MACE-MPA-0 (machine-learned potential) run on Sc2InGaS6 (R3, No. 146) finished: C44 = 25.45 GPa
GLLB-SC run on Ga2AlAs3 (P3m1, No. 156), +2.4% biaxial strain in the (0001) plane, other dimensions held finished: hole effective mass mh* harmonically averaged over directions = 0.194 m_0
PBE+D4 run on MgZn3O4 (P3m1, No. 156), -1.5% biaxial strain in the (0001) plane finished: hole effective mass mh* harmonically averaged over directions = 0.785 m_0
MACE-MPA-0 (machine-learned potential) run on In3GaTe2Se2 (F222, No. 22), -0.75% biaxial strain in the (010) plane finished: energy difference ΔE with respect to the unstrained lattice = 0.586 meV/atom, half-trace of the in-plane stress tensor (compression negative) = -0.416 GPa
MACE-MPA-0 (machine-learned potential) run on MoCoNiSi6 (I4mm, No. 107) finished: Hill shear modulus = 60.52 GPa, VRH Young's modulus = 161.4 GPa, C11 = 189.5 GPa, C12 = 128.3 GPa, C13 = 152.2 GPa, C33 = 243.9 GPa
r²SCAN run on YSc2N3 (P-3m1, No. 164) finished: Hill shear modulus = 147.4 GPa, VRH Young's modulus = 353.0 GPa, C11 = 390.2 GPa, C12 = 100.3 GPa, C13 = 89.91 GPa
GW (G0W0@PBE) run on Al4PSb2As (Pmm2, No. 25) finished: calculated minimum direct band gap = 1.269 eV
LDA run on ZnGaPS (R3m, No. 160), -0.5% biaxial strain in the (0001) plane finished: mean atomic volume = 19.2 Å³/atom
PBEsol run on InGa4P2Sb3 (R3m), +0.75% biaxial strain in the (0001) plane finished: mean atomic volume = 26.5 Å³/atom
SCAN run on Nb5Si3 (I4/mcm, No. 140), +3% biaxial strain in the (001) plane, other dimensions held finished: calculated Eg = 0.00 eV; vs experiment: unstrained Nb5Si3 (I4/mcm): band gap 0 eV (metallic, no gap)
PET-OMAD-S+D3(BJ) (machine-learned potential) run on W2Mo2S3Se5 (P3m1, No. 156), +0.8% biaxial strain in the (0001) plane finished: mean atomic volume = 18.0 Å³/atom
optB88-vdW run on delta′-NbN (P63/mmc) (remark: doubtful: it includes the strain energy of another functional's geometry) finished: enthalpy of formation = -1.33 eV atom⁻¹; vs experiment: NbN (phase not stated): formation enthalpy -235.1 kJ/mol (298 K)
MACE-MPA-0 (machine-learned potential) run on HfNb5N6 (P-6m2), +2.4% uniaxial strain along [11-20] finished: mean atomic volume = 11.1 Å³/atom
SevenNet-0 (machine-learned potential) run on ZrSi3C4 (P3m1, No. 156) finished: C44 = 30.53 GPa
SevenNet-l3i5 (machine-learned potential) run on Ga4Sb3Bi (P-4m2, No. 115) finished: mean atomic volume = 30.5 Å³/atom
PBEsol run on Ru8CuAl7 (I4/mmm, No. 139) finished: calculated Eg = 0.00 eV
r²SCAN run on Co3NiSi8 (Pmmm, No. 47) finished: average DOS within approximately ±0.4 eV of the Fermi level = 0.255 states/eV per atom
SevenNet-0 (machine-learned potential) run on Cu2PdH2 (I4/mmm, No. 139) finished: Hill shear modulus = 25.85 GPa, VRH Young's modulus = 72.72 GPa, C11 = 152.7 GPa, C12 = 103.6 GPa, C13 = 117.2 GPa, C33 = 207.3 GPa
LDA run on Mg4SnSiO8 (P3m1, No. 156) finished: mean atomic volume = 11.0 Å³/atom
PBE run on In2GaV2Sb5 (Imm2, No. 44) finished: average DOS within approximately ±0.2 eV of the Fermi level = 0.375 states/eV per atom, degree of spin polarisation around EF = 99.17 %, maximum spin magnetic moment on a single atom = 1.989 μ_B
MACE-MPA-0 (machine-learned potential) run on Pb2CGe (P-4m2, No. 115) (remark: without LO-TO splitting) finished: top zone-centre optical mode = 362 cm^-1
PBEsol run on Cs2Pb2ClBr5 (Fmm2, No. 42), -2.4% biaxial strain in the (010) plane finished: mean atomic volume = 36.8 Å³/atom
PBE run on BiGa3Al2N6 (P3m1, No. 156) (remark: doubtful) finished: average DOS within approximately ±0.4 eV of the Fermi level = 0.228 states/eV per atom
LDA run on Cd2Au (I4/mcm) finished: mean atomic volume = 19.5 Å³/atom
GW (G0W0@PBE) run on cubic AlP, +2.4% biaxial strain in the (110) plane finished: calculated minimum direct band gap = 3.383 eV; vs experiment: unstrained AlP (F-43m): smallest direct gap 3.62 eV
PBE run on Zr3Nb3C2N4 (P4mm, No. 99), +3% biaxial strain in the (001) plane, other dimensions held finished: average distance from each atom to its closest neighbor = 2.244 Å, shortest Zr–neighbor distance in the first coordination shell = 2.250 Å, distance from Zr to its farthest first-shell neighbor = 2.349 Å
LAK run on BaSrZr2O6 (Pmm2, No. 25), +1.5% biaxial strain in the (001) plane finished: conduction-band effective mass = 0.55 m_0
LDA run on NbS2 (P6_3/mmc, No. 194), at 8 GPa finished: average DOS within approximately ±0.2 eV of the Fermi level = 0.836 states/eV per atom
PET-OMat-S (machine-learned potential) run on La2Mg17 (R-3m, No. 166) finished: enthalpy of formation = -0.07 eV atom⁻¹
rVV10 run on alpha-SnS (Pnma), +2.4% biaxial strain in the (100) plane finished: lowest optical phonon frequency at Γ (imaginary shown as negative) = 39.17 cm^-1
SevenNet-l3i5 (machine-learned potential) run on Pb2ZrNbO6 (P4/mmm, No. 123) finished: mean atomic volume = 14.5 Å³/atom
LDA run on scheelite-type NaO4I (I4_1/a, No. 88) finished: mean atomic volume = 12.7 Å³/atom; vs experiment: volume 14.18 Å³/atom (diffraction)